DFT-HSE06 predicts that rutile chromium(IV) oxide (remark: not the ground state; doubtful) has a theoretical VBM–CBM gap of 0.94 eV. DFT (LDA) predicts that hexagonal MgCuP (space group P6₃mc) has a hole eff. mass (directional harmonic avg.) of 0.231 m_e, a Hill-averaged shear modulus GH of 45.70 GPa, a VRH-averaged elastic modulus E of 119.4 GPa, a second-order elastic constant C11 of 183.8 GPa and a second-order elastic constant C12 of 112.4 GPa. DFT-PBEsol gives cubic LiCaCoH₆ (space group F-43m) a polycrystalline Poisson's ratio ν (Hill average) of 0.243, an isotropic aggregate VP of 6.050 km s⁻¹, a polycrystalline shear wave velocity of 3.525 km s⁻¹ and a Debye characteristic temperature from elastic data of 575.1 K. DFT-PBEsol gives Pt2AuLi3 (space group P4/mmm) (at 3 GPa) an electronic density of states near the Fermi level (within about 0.2 eV) of 0.324 states/eV per atom. HISS+SOC gives trigonal BaZnOSe (space group P3m1) a theoretical Eg (direct) of 3.312 eV, a Hill-averaged shear modulus GH of 24.74 GPa, a VRH-averaged elastic modulus E of 65.13 GPa, a second-order elastic constant C11 of 103.7 GPa, a second-order elastic constant C12 of 47.03 GPa and a second-order elastic constant C13 of 39.14 GPa. DFT-HSE06 predicts that monoclinic SrZnAs (space group C2/m) (in the SrZnP lattice) has a nearest-neighbor distance averaged over all atoms of 2.708 Å and a mean distance between the arsenic site and the 3 closest atoms of 2.606 Å. DFT-PBEsol gives tetragonal Y₂CuZnAs₂O₂ (space group P-4m2) an electronic density of states near the Fermi level (within about 0.2 eV) of 0.192 states/eV per atom. DFT (LDA) predicts that rock-salt hafnium(IV) carbide (space group Fm-3m) has an electronic density of states near the Fermi level (within about 0.4 eV) of 0.145 states/eV per atom. HSE06+D3(BJ) predicts that trigonal Pt₃TeSSe₄ (space group P3m1) (remark: doubtful: it relaxed to a cell whose proportions differ from the given one's by over 8%) has a bulk modulus B of 79 GPa. DFT-HSE06 predicts that tetragonal Ti₂VSi₂ (space group P4/mbm) (uniaxial [110] strain of +0.5%) has a mean atomic volume of 14.3 Å3/atom. DFT (LDA) gives hexagonal YHf₂B₆ (space group P6/mmm) a mean atomic volume of 10.2 Å3/atom. r2SCAN+rVV10 predicts that cubic Si₃P₄ (space group Fd-3m) (remark: doubtful) has an electronic density of states near the Fermi level (within about 0.4 eV) of 0.315 states/eV per atom. rev-vdW-DF2 predicts that monoclinic Sr₂AgAuPSb (space group Cm) (remark: doubtful) has an electronic density of states near the Fermi level (within about 0.4 eV) of 0.134 states/eV per atom. Experiment gives unstrained Li2O (Fm-3m) a density of 2013 kg/m³, or 2.013 g/cm³ (298 K). DFT-r2SCAN gives orthorhombic Li₂O (dilithium oxide) (space group Pnma) (-1.2% (001) biaxial strain) a lattice parameter a of 4.994 Å, a b of 3.053 Å, a lattice constant c of 5.846 Å, a ρ of 2.227 g/cm^3, a nearest-neighbor distance averaged over all atoms of 1.935 Å and a minimum distance from Li to its nearest neighbors of 1.929 Å. DFT-HSE06 gives rhombohedral Al₇P₅As₂ (space group R3m) (remark: doubtful: it includes the strain energy of another functional's geometry) an E_f of -0.70 eV/atom. MACE-MPA-0 (machine-learned potential) gives HgCd3STe3 (space group P3m1) a mean atomic volume of 34.2 Å3/atom. DFT-r2SCAN predicts that Ga4SeS3Te2 (space group Cm) has a maximum zone-centre phonon frequency ω_max of the modelled cell of 369.4 1/cm and a Ga₂Se₂Te–Ga₂S₂Te mixing energy (I41md endmembers as reference) of 0.772 meV atom⁻¹. optB86b-vdW gives triclinic ordered GaSe₀.₇₅S₁.₂₅ (space group P1) (+2.4% (001) biaxial strain, out-of-plane dimension fixed) a theoretical Eg (direct) of 0.852 eV. r2SCAN-L predicts that hexagonal MoAs₂ (molybdenum diarsenide) (space group P6₃/mmc) has an E_f of -0.16 eV/atom. DFT-PBEsol predicts that tetragonal LaSbO₄ (lanthanum orthoantimonate) (space group I4₁/a) has a low-frequency dielectric constant of 22.0. DFT-PBEsol predicts that Rb4Na2AsP (space group P-6m2) has a mean atomic volume of 34.0 Å3/atom. rVV10 gives 1T-Gd₂CCl₂ (space group P-3m1) (remark: without LO-TO splitting) a maximum zone-center phonon frequency (no LO-TO splitting) of 479 1/cm. DFT (LDA) gives tetragonal RhCo₃Zn₄ (space group P4/mmm) a theoretical VBM–CBM gap of 0.00 eV. DFT-HSE06 gives orthorhombic RhPtZnCd (space group Pmmm) a frequency of the lowest Γ-point optical mode (negative values denote imaginary frequencies) of 65.35 1/cm. DFT-PBEsol gives monoclinic K₄AuBr₂Cl (space group P2/m) a Debye characteristic temperature from elastic data of 156.1 K. r2SCAN+rVV10+SOC predicts that tetragonal Cs₂HgGeSe₄ (space group I-42m) (uniaxially strained by -3.6% along [110], zero transverse strain) has a strain-induced change in total energy of 4.447 meV atom⁻¹ and a longitudinal stress in uniaxial tension (+) or compression (−) of -1.295 GPa. DFT-HSE06 gives tetragonal TiCu₂Al₃ (space group P4/mmm) a theoretical VBM–CBM gap of 0.00 eV. DFT (LDA) gives monoclinic ordered Na₀.₅Li₀.₅HgI₃ (space group Cm) (remark: doubtful: it includes the strain energy of another functional's geometry) an E_f of -0.95 eV/atom. DFT-PBEsol predicts that tetragonal ordered Zr₄Al₀.₅In₀.₅ (space group P4/m) has a mean atomic volume of 21.4 Å3/atom. DFT-PBEsol predicts that rhombohedral ordered Mg₀.₅Cd₁.₅GeO₄ (space group R-3m) has a frequency of the lowest Γ-point optical mode (negative values denote imaginary frequencies) of 57.83 1/cm. DFT-r2SCAN predicts that hexagonal LiSnN (space group P6₃mc) has a ρ of 5.108 g/cm^3, a nearest-neighbor distance averaged over all atoms of 2.199 Å, a lattice parameter a of 3.245 Å, a lattice constant c of 9.957 Å and a mean distance between the tin site and the 3 closest atoms of 2.200 Å. As measured, SiSe2 (Ibam) has a volume of 28.25 Å³/atom (diffraction). DFT-r2SCAN gives SiSe2 (space group C2221) a mean atomic volume of 28.7 Å3/atom.